Simulation summary

## C4H6N4O7 (space group P-1)
r2SCAN+rVV10 results
volume: 9.1 Å³ per atom
experiment: volume = 9.57 Å³/atom (100 K, diffraction)

## tetragonal La4CBi2 (space group I4/mmm)
r2SCAN+rVV10 results
electric field gradient V_zz at C: 0.60 ×10²¹ V/m²
electric field gradient asymmetry η at the carbon nucleus: 0.00
electric field gradient V_zz at Bi: -19.0 ×10²¹ V/m²
electric field gradient asymmetry η at the bismuth nucleus: 0.00
abs(C_Q) for Bi: 193 MHz
highest NQR transition frequency for Bi: 32.2 MHz

## tetragonal Ga2ZnRh4Ni (space group P4/mmm)
r²SCAN results
enthalpy of formation: -0.54 eV per atom

## tetragonal Am2ZnBaO5 (space group I4/mcm)
r²SCAN results
E_hull: 31 meV per atom
cohesive energy per atom: 5.24 eV per atom
crystallographic density D_x: 9.78 g cm⁻³
formation energy per atom including spin-orbit coupling: -2.798 eV per atom

## hexagonal In4Mg6La (space group P-6m2)
r²SCAN results
remark: metallic, and in good metals electrons carry most of the heat
Pugh ratio (K/G): 2.65
longitudinal wave velocity: 3.92 km/s
transverse sound velocity: 1.97 km/s
Debye velocity: 2.20 km/s
Debye temperature T_D: 226 K
κ_ph,min: 0.52 W m⁻¹ K⁻¹

## La17Al4Si9N33 (space group F-43m)
r²SCAN results
electron effective mass m*: 1.50 mₑ

## trigonal Ni2PbF6 (space group P-31m)
r2SCAN+U shifted to the HSE06 gap results
refractive index at 589 nm (E ⊥ c): 1.64
refractive index n_c at 589 nm: 1.65

## monoclinic K3RbCs2H6 (space group C2/m)
r2SCAN+rVV10 results
E_hull: 17 meV per atom
cohesive energy per atom: 1.88 eV per atom
crystallographic density D_x: 2.56 g cm⁻³

## TaIr2Cu (space group I4/mmm)
r²SCAN results
D(E_F): 0.47 per eV per atom

## orthorhombic SnRh (space group Pnma)
r²SCAN results
enthalpy of formation: -0.49 eV per atom

## LiLaTh2N4 (space group Cmcm)
HSE06 results
theoretical E_g^dir: 1.91 eV
theoretical band gap including spin-orbit coupling: 1.24 eV
theoretical E_g^dir (with SOC): 1.63 eV

## hexagonal InPdTh (space group P-62m)
r²SCAN results
perceptual lightness L*: 80
redness (a*): 0.00
b*: 5
metric chroma C*_ab: 5